DFT results

- Tb₂Co₂In (P4/mbm): PBE cell length a 7.118 Å, lattice constant c 3.963 Å
- SrMnCO2 (Pmmm), -1% uniaxial strain along [100]: PBEsol cell length a 3.654 Å, unit-cell parameter b 3.883 Å, lattice constant c 3.963 Å, crystal density 5.509 g cm⁻³, mean distance to the closest neighbouring atom 2.049 Å, shortest bond length from O to its first coordination sphere 1.942 Å
- Pb₂BiTaO₆ (Amm2): PBEsol cell length a 8.067 Å, unit-cell parameter b 6.330 Å, lattice constant c 6.517 Å, crystal density 8.985 g cm⁻³, mean distance to the closest neighbouring atom 2.068 Å, shortest bond length from Ta to its first coordination sphere 1.849 Å
- SrHg (Pm3̄m): MACE-MPA-0 (machine-learned potential) compression modulus 27 GPa
- BaSrCoNiO₅ (Pmmm), under 4 GPa pressure: PBE+U cell volume per atom 12.6 Å³ per atom
- ordered InSb₀.₇₅P₀.₂₅ (P4̄3m): MACE-MPA-0 (machine-learned potential) cell volume per atom 33.5 Å³ per atom
- In₄AlGaSb₆ (P3m1), -2.4% (0001) biaxial strain: PBE strain component in the direction normal to (0001) 1.371 %
- PdRuSi (P6̄2m): r²SCAN+rVV10 total magnetic moment per atom 0.20 μB per atom
- A15 Cr₃Si: optB88-vdW DOS near E_F (about ±0.2 eV) 0.715 states/eV per atom
- cubic SrZrO₃ (Pm3̄m): LDA cell volume per atom 13.6 Å³ per atom; vs measured: SrZrO3 (Pnma): volume = 13.79 Å³/atom (diffraction)
- AuAg₉InSb (Pm): PBEsol cell volume per atom 17.6 Å³ per atom
- GeSi2N4 (I-42d): GLLB-SC calculated energy gap 4.94 eV
- KLaFeTaO6 (F-43m): SCAN (remark: doubtful: the run may have ended in a false, metastable or unconverged electronic or spin state) calculated energy gap 0.00 eV
- MgCu₂Se₂ (P4̄m2): PET-OMAD-S (machine-learned potential) formation energy from the elements -0.46 eV per atom
- MgFeCr₄O₈ (Imm2), uniaxially strained by -0.75% along [100]: PBE cell length a 5.926 Å, unit-cell parameter b 5.990 Å, lattice constant c 8.305 Å, crystal density 4.688 g cm⁻³, mean distance to the closest neighbouring atom 1.983 Å, shortest bond length from Fe to its first coordination sphere 1.971 Å
- Pb₂TaSnO₆ (P4/mmm): r2SCAN DOS near E_F (about ±0.2 eV) 0.288 states/eV per atom
- NiAgCu₂ (I4̄m2), uniaxially strained by +2.4% along [110]: r2SCAN cell volume per atom 12.7 Å³ per atom
- ordered Ba₀.₅Ca₀.₅TiO₃ (P4/mmm), uniaxially strained by -1% along [110]: r2SCAN cell length a 3.916 Å, lattice constant c 7.867 Å, crystal density 5.082 g cm⁻³, mean distance to the closest neighbouring atom 2.102 Å, shortest bond length from Ba to its first coordination sphere 2.752 Å, first-shell Ba bond distance (max.) 2.853 Å
- Ca₂TiSnO₆ (Fm3̄m): MACE-MPA-0 (machine-learned potential) cell volume per atom 12.6 Å³ per atom
- CuF (P6₃mc): PBEsol crystal density 6.177 g cm⁻³, mean distance to the closest neighbouring atom 1.904 Å, cell length a 2.753 Å, lattice constant c 6.762 Å, mean distance between the fluorine site and the 4 closest atoms 2.103 Å
- Na3CuBr4 (P-43m): MACE-MPA-0 (machine-learned potential) modulus of rigidity (Hill average) 2.14 GPa, isotropic Young's modulus in the Voigt–Reuss–Hill (VRH) scheme 6.17 GPa, elastic stiffness constant C11 18.69 GPa, elastic stiffness constant C12 16.51 GPa, elastic stiffness constant C44 3.35 GPa
- GaAl2N3 (P-3m1), +3.6% biaxial strain in the (10-10) plane: LDA cell volume per atom 9.0 Å³ per atom
- ordered Ta₀.₅Nb₀.₅P (Imm2), +1% (001) biaxial strain: rev-vdW-DF2 cell volume per atom 16.1 Å³ per atom
- ordered Si₀.₂₅Ge₀.₇₅ (P4̄m2), +1.2% (001) biaxial strain: Tersoff (force field) lowest optical-branch frequency at the BZ center (negative for an imaginary mode) 165.9 cm^-1
- InAlO₃ (P6₃/mmc), under 9 GPa pressure: PBE calculated energy gap 2.46 eV
- sinoite (Si₂N₂O), uniaxially strained by +2% along [001]: PBEsol m_e* 0.45 m0
- ordered NaTa₀.₅Nb₀.₅O₃ (R3): r2SCAN (remark: doubtful) m_e* 2.86 m0
- ordered In₀.₂₅Al₀.₇₅Sb (R3m): PBE cell length a 4.473 Å, lattice constant c 43.82 Å, crystal density 4.480 g cm⁻³, mean distance to the closest neighbouring atom 2.710 Å
- ScInAl₂As₄ (P3m1), +1.5% biaxial strain in (0001), no Poisson relaxation: PET-OMAD-S (machine-learned potential) strain energy per atom 4.651 meV atom⁻¹, mean in-plane stress σ_∥ (positive = tensile) 1.909 GPa
- M'-LuTaO₄ (P2/c), under 5 GPa pressure: SevenNet-l3i5 (machine-learned potential) cell volume per atom 11.6 Å³ per atom; vs measured: LuTaO4 (P2/c) at ambient pressure: volume = 11.92 Å³/atom (diffraction)
- Hf₂Au (I4/mmm): revPBE lowest optical-branch frequency at the BZ center (negative for an imaginary mode) 87.49 cm^-1
- NaInSe₂ (R3̄m), uniaxially strained by +2.4% along [11̄00]: PBEsol calculated energy gap 0.94 eV